HfTa2C3 [I4/mmm] was studied in GGA-PBE, where its single-crystal elastic constant C33 equals 657.3 GPa, its single-crystal elastic constant C44 equals 183.9 GPa, its isotropically averaged Drude plasma energy equals 6.691 eV, its Drude plasma frequency for light polarized in the basal plane equals 6.554 eV, its intraband plasma energy for polarisation parallel to the c axis equals 6.957 eV and its ρ × λ (directional average) equals 9.269 10⁻¹⁶ Ω m². NbSiC2 [P3m1] was studied in GGA-PBEsol, where its single-crystal elastic constant C33 equals 385.5 GPa, its single-crystal elastic constant C44 equals 34.11 GPa, its ν<sub>H</sub> equals 0.343, its longitudinal acoustic velocity (polycrystalline average) equals 7.770 km s⁻¹, its transverse wave speed c<sub>T</sub> in a polycrystalline solid equals 3.796 km s⁻¹ and its Debye temperature from elastic wave velocities equals 553.1 K. Within r2SCAN+rVV10, Ga<sub>3</sub>PAs<sub>2</sub> [I-4m2, #119] is found to have a single-crystal elastic constant C33 of 124.6 GPa, a single-crystal elastic constant C44 of 62.79 GPa, a ν<sub>H</sub> of 0.236, a Vickers hardness predicted by an empirical model of 7.628 GPa, a longitudinal acoustic velocity (polycrystalline average) of 5.423 km s⁻¹ and a transverse wave speed c<sub>T</sub> in a polycrystalline solid of 3.186 km s⁻¹. Within GGA-PBEsol, CuPt-ordered GaP<sub>0.5</sub>As<sub>0.5</sub> is found to have a single-crystal elastic constant C33 of 159.1 GPa, a single-crystal elastic constant C44 of 42.46 GPa, a ν<sub>H</sub> of 0.241, a Vickers hardness predicted by an empirical model of 7.262 GPa, a longitudinal acoustic velocity (polycrystalline average) of 5.436 km s⁻¹ and a transverse wave speed c<sub>T</sub> in a polycrystalline solid of 3.174 km s⁻¹. ordered Si<sub>0.5</sub>Ge<sub>0.5</sub> [P-6m2, #187] was studied in GFN1-xTB (tight binding), where its single-crystal elastic constant C33 equals 147.9 GPa, its single-crystal elastic constant C44 equals 32.32 GPa, its ν<sub>H</sub> equals 0.290, its Vickers hardness predicted by an empirical model equals 5.767 GPa, its longitudinal acoustic velocity (polycrystalline average) equals 5.963 km s⁻¹ and its transverse wave speed c<sub>T</sub> in a polycrystalline solid equals 3.240 km s⁻¹. HgZnS2 [P3m1] was studied in GGA-PBEsol, where its single-crystal elastic constant C33 equals 124.1 GPa and its single-crystal elastic constant C44 equals 19.75 GPa. w-BN [P63mc] was studied in GGA-PBE, where its single-crystal elastic constant C33 equals 1014 GPa, its single-crystal elastic constant C44 equals 330.6 GPa, its ν<sub>H</sub> equals 0.118, its Vickers hardness predicted by an empirical model equals 57.86 GPa, its longitudinal acoustic velocity (polycrystalline average) equals 16.01 km s⁻¹ and its transverse wave speed c<sub>T</sub> in a polycrystalline solid equals 10.54 km s⁻¹. Experiment gives it a Knoop hardness of 3400 kgf/mm², or 33.34 GPa (wurtzite), a longitudinal speed of sound of 16000 m/s (wurtzite, orientational average, inelastic X-ray scattering) and a transverse speed of sound of 11450 m/s, or 11.45 km/s (wurtzite, orientational average, inelastic X-ray scattering). Experiment gives BN (cubic, F-43m) a Poisson's ratio of 0.121 (298 K, isotropic aggregate average from single-crystal elastic constants). PbSiGe2 [R3m] was studied in LDA, where its single-crystal elastic constant C33 equals 124.9 GPa and its single-crystal elastic constant C44 equals 34.57 GPa. 1T-platinum ditelluride was studied in LDA, where its single-crystal elastic constant C33 equals 74.02 GPa and its single-crystal elastic constant C44 equals 41.59 GPa. Within r²SCAN, Y<sub>3</sub>AlN<sub>4</sub> [R-3m, #166] is found to have a single-crystal elastic constant C33 of 377.7 GPa, a single-crystal elastic constant C44 of 111.4 GPa, a ν<sub>H</sub> of 0.278, a longitudinal acoustic velocity (polycrystalline average) of 7.435 km s⁻¹, a transverse wave speed c<sub>T</sub> in a polycrystalline solid of 4.120 km s⁻¹ and a Debye temperature from elastic wave velocities of 580.4 K. Within GGA-PBE, wurtzite gallium arsenide is found to have a single-crystal elastic constant C33 of 136.7 GPa, a single-crystal elastic constant C44 of 31.65 GPa, a ν<sub>H</sub> of 0.240, a Vickers hardness predicted by an empirical model of 5.864 GPa, a longitudinal acoustic velocity (polycrystalline average) of 4.761 km s⁻¹ and a transverse wave speed c<sub>T</sub> in a polycrystalline solid of 2.784 km s⁻¹. In the lab, GaAs (F-43m) shows a Poisson's ratio of 0.24, a longitudinal speed of sound of 5.12 km/s and a transverse speed of sound of 3.35 km/s (single crystal, 300 K, piezoelectrically active shear mode). In the lab, GaAs (cubic, F-43m) shows a Knoop hardness of 750 kgf/mm², or 7.35 GPa (298 K). alpha-magnesium chloride was studied in r2SCAN+D4, where its single-crystal elastic constant C33 equals 21.46 GPa, its single-crystal elastic constant C44 equals 4.97 GPa and its ν<sub>H</sub> equals 0.252. Within GGA-PBEsol, Ba2SbTaO6 [P4/mmm] is found to have a single-crystal elastic constant C33 of 205.5 GPa and a single-crystal elastic constant C44 of 47.37 GPa. Within r²SCAN, MgZn<sub>2</sub>Te<sub>3</sub> [P3m1, #156] is found to have a single-crystal elastic constant C33 of 83.94 GPa and a single-crystal elastic constant C44 of 16.34 GPa. Within GGA-PBE, wurtzite CdTe [P63mc] is found to have a single-crystal elastic constant C33 of 62.19 GPa, a single-crystal elastic constant C44 of 10.90 GPa, a ν<sub>H</sub> of 0.335, a longitudinal acoustic velocity (polycrystalline average) of 3.080 km s⁻¹, a transverse wave speed c<sub>T</sub> in a polycrystalline solid of 1.534 km s⁻¹ and a Debye temperature from elastic wave velocities of 154.8 K. As measured, CdTe (F-43m) has a Poisson's ratio of 0.4. As measured, CdTe (cubic, F-43m) has a Debye temperature of 160 K. As measured, CdTe (zincblende, F-43m) has a longitudinal speed of sound of 3.35 km/s and a transverse speed of sound of 1.7 km/s (300 K). AgCuCl<sub>2</sub> [R3m, #160] was studied in GFN1-xTB (tight binding), where its single-crystal elastic constant C33 equals 76.93 GPa and its single-crystal elastic constant C44 equals 6.10 GPa. ordered Sc<sub>0.6</sub>Ga<sub>0.4</sub>N [I4/mmm, #139] was studied in GGA-PBE, where its single-crystal elastic constant C33 equals 353.8 GPa and its single-crystal elastic constant C44 equals 156.7 GPa. InAlSb2 [P-4m2] was studied in revPBE, where its single-crystal elastic constant C33 equals 62.34 GPa, its single-crystal elastic constant C44 equals 29.98 GPa, its ν<sub>H</sub> equals 0.256, its Vickers hardness predicted by an empirical model equals 3.596 GPa, its longitudinal acoustic velocity (polycrystalline average) equals 3.906 km s⁻¹ and its transverse wave speed c<sub>T</sub> in a polycrystalline solid equals 2.236 km s⁻¹. Within GFN1-xTB (tight binding), WTiSSe<sub>3</sub> [P3m1, #156] is found to have a single-crystal elastic constant C33 of 84.85 GPa and a single-crystal elastic constant C44 of 1.06 GPa. AlGa<sub>2</sub>N<sub>3</sub> [P-3m1, #164] was studied in GGA-PBE, where its single-crystal elastic constant C33 equals 532.3 GPa, its single-crystal elastic constant C44 equals 129.2 GPa, its ν<sub>H</sub> equals 0.219, its longitudinal acoustic velocity (polycrystalline average) equals 8.331 km s⁻¹, its transverse wave speed c<sub>T</sub> in a polycrystalline solid equals 4.997 km s⁻¹ and its Debye temperature from elastic wave velocities equals 782.3 K. argutite (germanium dioxide) was studied in AM05, where its single-crystal elastic constant C33 equals 487.6 GPa, its single-crystal elastic constant C44 equals 132.2 GPa, its ν<sub>H</sub> equals 0.275, its longitudinal acoustic velocity (polycrystalline average) equals 7.735 km s⁻¹, its transverse wave speed c<sub>T</sub> in a polycrystalline solid equals 4.312 km s⁻¹ and its Debye temperature from elastic wave velocities equals 670.2 K. As measured, it has a C33 of 599.4 GPa (single crystal, ultrasonics), a C44 of 161.5 GPa (single crystal, ultrasonics), a Poisson's ratio of 0.256 (rutile, 293 K, Hill average of single-crystal elastic constants, ultrasonic pulse), a longitudinal speed of sound of 8.56 km/s (rutile, 293 K, Hill average of single-crystal elastic constants, ultrasonic pulse), a transverse speed of sound of 4.85 km/s (rutile, polycrystal) and a Debye temperature of 870 K (tetragonal). Within PBE+D3(BJ), rutile SnO2 [P42/mnm] is found to have a single-crystal elastic constant C33 of 385.5 GPa, a single-crystal elastic constant C44 of 87.08 GPa and a ν<sub>H</sub> of 0.297. As measured, SnO2 (P42/mnm) has a C33 of 449.6 GPa (single crystal), a C44 of 103.7 GPa (single crystal) and a Poisson's ratio of 0.29 (298 K). Within GGA-PBEsol, Ba2AlSbO6 [P4/mmm] is found to have a single-crystal elastic constant C33 of 222.8 GPa, a single-crystal elastic constant C44 of 122.8 GPa, a ν<sub>H</sub> of 0.215, a longitudinal acoustic velocity (polycrystalline average) of 6.600 km s⁻¹, a transverse wave speed c<sub>T</sub> in a polycrystalline solid of 3.979 km s⁻¹ and a Debye temperature from elastic wave velocities of 560.9 K. Within GGA-PBEsol, ordered Ga<sub>0.5</sub>Al<sub>0.5</sub>N [P4/mmm, #123] is found to have a single-crystal elastic constant C33 of 398.6 GPa and a single-crystal elastic constant C44 of 254.4 GPa.